Computed values

| Formula | Symmetry | Theory | Shear modulus G [GPa] | E [GPa] | experimental value |
|---|---|---|---|---|---|
| Ho2Ge2O7 | P41212 | DFT (r2SCAN) | 65 | 170 | - |
| Hg12Cd11VO24 | C2/m | DFT (r2SCAN) | 14 | 39 | - |
| LaCuTeSe | P21/c | r2SCAN+rVV10 | 32 | 82 | - |
| BaZn2O3 | Immm | DFT (PBEsol) | 54 | 143 | - |
| Co16MoTi7Ge8 | Fm-3m | DFT (r2SCAN) | 97 | 251 | - |
| Pb31MoSe32 | I4/mmm | r2SCAN+rVV10 | 26 | 67 | - |
| ZrY2N | Immm | DFT (r2SCAN) | 32 | 85 | - |
| Mg9Si5 | P6_3/m | DFT (r2SCAN) | 43 | 104 | - |
| Ga3SiCN3 | Pm | DFT (r2SCAN) | 133 | 328 | - |
| Mg3Co3As4O16 | P2_1/c | r2SCAN+U | 40 | 100 | - |
| Os2Ho5Te2 | Cmce | DFT (r2SCAN) | 28 | 75 | - |
| Ni5Mn3 | Cmmm | DFT (r2SCAN) | 95 | 240 | - |
| Ga2SbP | I-42d | r2SCAN+rVV10 | 45 | 112 | - |
| ZrRb4Se4 | P4_2/nmc | r2SCAN+rVV10 | 6 | 17 | - |
| Ag2BaSiS4 | I222 | DFT (r2SCAN) | 18 | 49 | - |
| Y2OS2 | P21/c | DFT (r2SCAN) | 47 | 120 | - |
| Co2GaGe2 | P-3m1 | DFT (r2SCAN) | 65 | 171 | - |
| In2Ru | P4/mmm | DFT (r2SCAN) | 60 | 154 | - |
| Cu2Y2Ge3 | Cmcm | r2SCAN+rVV10 | 71 | 174 | - |
| CdLaCsTe3 | Cmcm | r2SCAN+rVV10 | 12 | 29 | - |
| Pb2TeCl2 | P-3m1 | r2SCAN+rVV10 | 14 | 38 | - |
| In2Ag | Fm-3m | DFT (r2SCAN) | 17 | 47 | - |
| BiNb5 | C2/m | DFT (r2SCAN) | 60 | 161 | - |
| Bi2Sr2S5 | Pnma | r2SCAN+rVV10 | 21 | 54 | - |
| Al2Mn3Ge | C2/m | DFT (r2SCAN) | 78 | 188 | - |
| ZrSc2O | Cmmm | r2SCAN+rVV10 | 60 | 151 | - |
| α-Bi2Mg3 | P-3m1 | DFT (r2SCAN) | 17 | 45 | shear modulus 13.4 GPa (resonant ultrasound spectroscopy), Young's modulus 36 GPa (by resonant ultrasound spectroscopy) |
| Sc6ZnS4 | Cmcm | DFT (r2SCAN) | 53 | 134 | - |
| MgCu2GeTe4 | I-42m | DFT (r2SCAN) | 22 | 57 | - |
| Ru2KSb2 | I4/mmm | r2SCAN+rVV10 | 28 | 71 | - |
| AlBeLa3S7 | P6_3 | DFT (r2SCAN) | 33 | 83 | - |
| Mn2FeC6N6 | P-31m | DFT (r2SCAN) | 31 | 82 | - |